Calculated properties

According to DFT-PBE, zinc-blende SiGe in F-43m, No. 216 has a density of 3.808 g/cm³, a mean distance to the nearest neighbour of 2.425 Å, a lattice constant a of 5.600 Å and a shortest distance from Si to another atom of 2.425 Å. At the PBE+D4 level, Ba2H3NO6 in P-62m, No. 189 (uniaxial [0001] strain of -1%) shows a volume of 13.6 Å³ per atom. In the lab, unstrained Ba2H3NO6 (P-62m) shows a volume of 13.09 Å³/atom (150 K, diffraction). At the PET-OMat-S (machine-learned potential) level, MoN in P6_3/mmc, No. 194 (+3% (0001) biaxial strain, out-of-plane dimension fixed) shows an energy relative to the unstrained cell of 42.49 meV/atom and a mean in-plane stress, positive in tension of 20.74 GPa. At the AM05 level, Ir5Ni3Ge4 in Pmm2, No. 25 shows a density of states within about 0.4 eV of the Fermi level of 0.583 states/eV per atom. According to DFT-PBE, TiTaWVC2 in Pm, No. 6 (uniaxial [100] strain of +2.25%) has a density of states within about 0.4 eV of the Fermi level of 0.497 states/eV per atom, an energy relative to the unstrained cell of 6.934 meV/atom and a uniaxial stress, positive in tension of 8.041 GPa. At the DFT (LDA) level, ScInTe3 in P3m1 shows a formation energy of -0.57 eV per atom. At the DFT-PBE level, Cu2SeTe in P-6m2, No. 187 shows a density of states within about 0.2 eV of the Fermi level of 0.587 states/eV per atom and a mean Fermi velocity of 6.380 10⁵ m/s. According to GW (G₀W₀@PBE), GeO in Cmc2_1, No. 36 (under 4 GPa) has a theoretical smallest direct gap of 2.487 eV. At the DFT-PBE level, Pt2NiCu3 in P-3m1, No. 164 ((0001) in-plane biaxial strain of +2%) shows a volume of 13.6 Å³ per atom. According to DFT (LDA), a sheet of GeSb2S4 (remark: doubtful) has an electron affinity of 4.94 eV. At the DFT-PBEsol level, Sr2SnTiO6 in I4/m, No. 87 ((100) in-plane biaxial strain of -1.5%) shows a volume of 12.3 Å³ per atom. According to MACE-MPA-0 (machine-learned potential), SrPbRu2O6 in Pmma, No. 51 (Pmma ordering, 67% unlike pairs) has a highest zone-centre vibration of the computed cell of 551.7 cm⁻¹ and an energy relative to the Imm2 order of -6.051 meV/atom. According to DFT (r2SCAN), Mg2Cd2SSeTe2 in Pmm2, No. 25 ((001) in-plane biaxial strain of +1%) has a lattice constant a of 4.440 Å, a lattice constant b of 8.926 Å, a lattice constant c of 6.045 Å, a density of 4.434 g/cm³, a mean distance to the nearest neighbour of 2.617 Å and a shortest distance from Mg to its first shell of neighbours of 2.508 Å. At the DFT-PBE level, NaLiTaNbO6 in C2, No. 5 (uniaxial [001] strain of -0.5%) shows a volume of 13.3 Å³ per atom. According to HSE06@PBE, Ge3Si3N8 in Pm, No. 6 ((010) in-plane biaxial strain of -1%) has a theoretical smallest direct gap of 5.112 eV. According to HSE06@PBE, SnSi5C6 in Cm (-2% biaxial strain in the (001) plane) has a theoretical smallest direct gap of 2.400 eV.